First-principles data

According to r2SCAN, PtAuGa₂ [Pmc2₁] has a lattice constant a of 3.586 Å, a lattice constant b of 6.388 Å, a lattice constant c of 5.848 Å, a density of 13.18 g/cm³, a mean distance to the nearest neighbour of 2.536 Å and a shortest distance between two atoms of 2.503 Å.

At the r2SCAN level, Mg_Sc in ScRh₃B₄ [P6₃/m] (1 of 4 replaced) shows a lattice constant a of 7.681 Å, a lattice constant c of 3.279 Å, a mean distance from the doped site to its 20 nearest neighbours of 2.809 Å and a change in volume per atom of -0.527 %.

At the HSE06 level, W substituting for Ga (site 2 of 2) in CaGa4O7 [C2/c] (1 in 8) shows a lattice constant a of 13.16 Å, a lattice constant b of 9.074 Å, a lattice constant c of 5.744 Å, a mean distance from the doped site to its 4 nearest neighbours of 1.946 Å and a change in volume per atom of 1.495 %.

According to r2SCAN, Ti4GaAlN2 [P-6m2] has a lattice constant a of 2.988 Å, a lattice constant c of 13.43 Å, a density of 5.058 g/cm³, a mean distance to the nearest neighbour of 2.256 Å and a shortest distance between two atoms of 2.075 Å.

At the PBEsol level, Cu_Ni in MnFe₂Ni [P4mm] (1 of 9 replaced) (remark: doubtful) shows a lattice constant a of 2.432 Å, a lattice constant c of 7.056 Å, a mean distance from the doped site to its 12 nearest neighbours of 2.496 Å and a change in volume per atom of 0.426 %.

According to r2SCAN, ZrAlMoN₃ [I4mm] has a lattice constant a of 3.061 Å, a lattice constant c of 13.14 Å, a density of 6.910 g/cm³, a mean distance to the nearest neighbour of 2.064 Å and a shortest distance between two atoms of 1.930 Å.

At the r2SCAN level, Ba₂Pd₆GaAs [R3̄m] shows a lattice constant a of 6.667 Å, a lattice constant c of 17.08 Å, a density of 8.015 g/cm³, a mean distance to the nearest neighbour of 2.621 Å and a shortest distance between two atoms of 2.445 Å.

According to r2SCAN, orthorhombic CaVO₃ [Pnma] has a lattice constant a of 5.316 Å, a lattice constant b of 7.524 Å and a lattice constant c of 5.283 Å. Measurements on it find b = 7.543 Å (orthorhombic GdFeO3-type perovskite, four-axes X-ray diffraction, on the paper's own axes).

According to HSE06, Cd2STe [Pmn21] has a lattice constant a of 4.396 Å, a lattice constant b of 8.837 Å, a lattice constant c of 6.177 Å, a density of 5.321 g/cm³, a mean distance to the nearest neighbour of 2.619 Å and a shortest distance between two atoms of 2.549 Å.

According to r2SCAN, Si_Ga in Sr₂Au₃Ga [Pmm2] (1 of 4 replaced) has a lattice constant a of 4.071 Å, a lattice constant b of 4.618 Å, a lattice constant c of 8.013 Å, a mean distance from the doped site to its 3 nearest neighbours of 2.484 Å and a change in volume per atom of -0.381 %.

At the r2SCAN level, Lu₃Se₂S₂ [P1̄] shows a lattice constant a of 3.867 Å, a lattice constant b of 6.650 Å, a lattice constant c of 6.819 Å, a density of 7.495 g/cm³, a mean distance to the nearest neighbour of 2.720 Å and a mean distance from Lu to its 6 nearest neighbours of 2.739 Å.

According to r2SCAN, Ta₂Pd₉Te [P4/mmm] has a lattice constant a of 3.956 Å and a lattice constant c of 12.22 Å.

According to r2SCAN, In₅N₂PAs₂ [Imm2] has a lattice constant a of 3.952 Å, a lattice constant b of 20.17 Å, a lattice constant c of 5.506 Å, a density of 5.924 g/cm³, a mean distance to the nearest neighbour of 2.336 Å and a shortest distance between two atoms of 2.190 Å.

At the r2SCAN level, BaSrGa₆Al₂ [P4mm] shows a lattice constant a of 4.508 Å, a lattice constant c of 10.82 Å, a density of 5.265 g/cm³, a mean distance to the nearest neighbour of 2.781 Å and a mean distance from Al to its 5 nearest neighbours of 2.637 Å.

At the r2SCAN level, Ag_Au in CaAu₂Zn₂Ga₂ [R3̄m] (12.5% Ag-doped) shows a lattice constant a of 4.373 Å, a lattice constant c of 24.42 Å, a mean distance from the doped site to its 7 nearest neighbours of 2.652 Å and a change in volume per atom of 0.104 %.

According to r2SCAN, S_Br in RbZn₂BO₃Br₂ [R32] (1 of 8 replaced) has a lattice constant a of 4.978 Å, a lattice constant c of 29.43 Å, a mean distance from the doped site to its nearest neighbour of 2.241 Å and a change in volume per atom of -0.402 %.

At the r2SCAN level, BaNi3 [P63/mmc] shows a lattice constant a of 4.084 Å, a lattice constant c of 10.63 Å, a density of 6.777 g/cm³, a mean distance to the nearest neighbour of 2.493 Å and a shortest distance between two atoms of 2.367 Å.

According to r2SCAN, HfNi₄Ga₃ [P4/mmm] has a lattice constant a of 4.163 Å, a density of 10.05 g/cm³, a mean distance to the nearest neighbour of 2.529 Å and a mean distance from Ni to its 14 nearest neighbours of 2.726 Å.

At the r2SCAN level, Cr_Mg (site 1 of 2) in magnesium orthovanadate [Cmce] (1 of 6 replaced) shows a lattice constant a of 5.981 Å, a lattice constant b of 11.47 Å, a lattice constant c of 8.273 Å, a mean distance from the doped site to its 6 nearest neighbours of 2.025 Å and a change in volume per atom of -0.705 %.

According to r2SCAN, Cu substituting for Mg in MgTa2O6 [P42/mnm] (1 in 4) has a lattice constant a of 4.725 Å, a lattice constant c of 9.188 Å, a mean distance from the doped site to its 6 nearest neighbours of 2.103 Å and a change in volume per atom of 0.007 %.

According to r2SCAN+D3(BJ), Lu_Zr in zirconium trisulfide [P2₁/m] (1 of 8 replaced) has a lattice constant a of 5.157 Å, a lattice constant b of 3.638 Å, a lattice constant c of 9.032 Å, a mean distance from the doped site to its 8 nearest neighbours of 2.726 Å and a change in volume per atom of 0.952 %.

At the PBEsol level, TiCoPtAl [I4̄m2] shows a lattice constant a of 3.903 Å, a lattice constant c of 7.031 Å, a density of 10.20 g/cm³, a mean distance to the nearest neighbour of 2.626 Å and a mean distance from Ti to its 12 nearest neighbours of 2.671 Å.

According to HSE06, As_P in MgCrP₂O₇ [C2] (12.5% As-doped) has a lattice constant a of 6.680 Å, a lattice constant b of 8.369 Å, a lattice constant c of 4.585 Å, a mean distance from the doped site to its 4 nearest neighbours of 1.680 Å and a change in volume per atom of 1.377 %.

At the r2SCAN level, Cs_Fr in Fr₂AgAsBr₆ [Fm3̄m] (1 of 8 replaced) shows a lattice constant a of 11.02 Å, a mean distance from the doped site to its 12 nearest neighbours of 3.880 Å and a change in volume per atom of -0.174 %.

At the r2SCAN level, Ga substituting for Si (9-fold site) in LaNi6Si4 [P-6m2] (1 in 12) shows a lattice constant a of 6.633 Å, a lattice constant c of 3.778 Å, a mean distance from the doped site to its 9 nearest neighbours of 2.427 Å and a change in volume per atom of 0.749 %.

At the r2SCAN level, Sc₃InGa₂N₆ [Amm2] shows a lattice constant a of 4.482 Å, a lattice constant b of 4.499 Å and a lattice constant c of 13.12 Å.

According to r2SCAN, AgCd₂InS₄ [Cm] has a lattice constant a of 15.14 Å, a lattice constant b of 4.131 Å and a lattice constant c of 7.197 Å.

According to r2SCAN, BaNiSn [P2₁3] has a lattice constant a of 6.937 Å, a density of 6.263 g/cm³, a mean distance to the nearest neighbour of 2.689 Å and a shortest distance between two atoms of 2.493 Å.

According to r2SCAN, Sn_Sb (next to 6 Zr) in HfZrBiSb [P3̄m1] (1 of 8 replaced) has a lattice constant a of 4.153 Å, a lattice constant c of 13.63 Å, a mean distance from the doped site to its 6 nearest neighbours of 2.867 Å and a change in volume per atom of 0.052 %.

According to r2SCAN, La_Ti in B2 TiRu [Pm3̄m] (6.25% La-doped) has a lattice constant a of 3.098 Å, a mean distance from the doped site to its 8 nearest neighbours of 2.797 Å and a change in volume per atom of 3.129 %.

According to r2SCAN, B3P2As [P3m1] has a lattice constant a of 3.266 Å, a lattice constant c of 8.000 Å, a density of 3.805 g/cm³, a mean distance to the nearest neighbour of 1.973 Å and a shortest distance between two atoms of 1.947 Å.

At the r2SCAN level, C_B in Ca₃IrNi₆B₂ [C2/m] (1 of 6 replaced) shows a lattice constant a of 8.845 Å, a lattice constant b of 5.106 Å, a lattice constant c of 7.733 Å, a mean distance from the doped site to its 6 nearest neighbours of 1.953 Å and a change in volume per atom of -0.269 %.